First-principles data

When UZrSi in P4/nmm is calculated with r²SCAN, the energy of formation is -0.6 eV per atom.

We ran r²SCAN on ZnMoO4·H2O in Fddd and found that its electron self-trapping energy is 0.72 eV, its depth of the self-trapped electron's level is 1.81 eV and its depth of the level of an electron self-trapped on Mo is 1.81 eV.

When Mg2SnSe4 in I-4 is calculated with HSE06+D3, the net moment is 0.0 μB per atom.

We ran our DFT code (PBEsol) on the defect complex in GaN formed by adding 1 F, 1 N and 1 Si and removing 1 Ga (structure 702406) and found that its energy from the start is -1.21 eV.

We ran r²SCAN on sudburyite (PdSb) and found that its volume is 21 Å³ per atom. As measured, it has a volume of 20.10 Å³/atom (diffraction).

When cubic BaSnO3 in Pm-3m is calculated with r²SCAN+rVV10, the density is 7.23 g/cm³, the energy above competing phases is -41 meV/atom and the cohesive energy is 5.41 eV/atom. As measured, it has a density of 7.24 g/cm³ (cubic, 298 K).

We ran drift-diffusion with the PBEsol/HSE06 barrier on the HfN gate on 2.4 nm HfO2 with a 0.5 nm SiO2 interfacial layer and 3 C in the oxygen plane and found that its threshold voltage is 0.241 V.

We ran r²SCAN on TmPt3 in Pm-3m and found that its energy of formation is -1.2 eV per atom. As measured, it has a formation enthalpy of -364 kJ/mol (give or take 0.022, by direct synthesis calorimetry).

When zinc-doped GaSb with a dopant concentration of 10^19.35 cm⁻³, annealed at 700 °C after growth at 700 °C, an anion share of 0.5 and a hydrogen partial pressure of 10^−1 bar is calculated with VASP (PBEsol with hybrid band edges), the log10 of the holes per cm³ is 19.35, the acceptor level is 0.0107 eV, the log10 of the compensating charge per cm³ is 16.07 and the supersaturation is -0.485 eV.

When bcc Ta (310) is calculated with r²SCAN, the work function is 3.8 eV. Experimentally, Ta (Im-3m) has a work function of 4.15 eV (one particular crystal face).

We ran r²SCAN+rVV10 on PbInBr3 in Cmcm and found that its density is 5.54 g/cm³, its energy above competing phases is 27 meV/atom and its cohesive energy is 2.95 eV/atom.

We ran HSE06 on MgIn2Se4 in I-4 and found that its calculated least direct gap is 2.30 eV.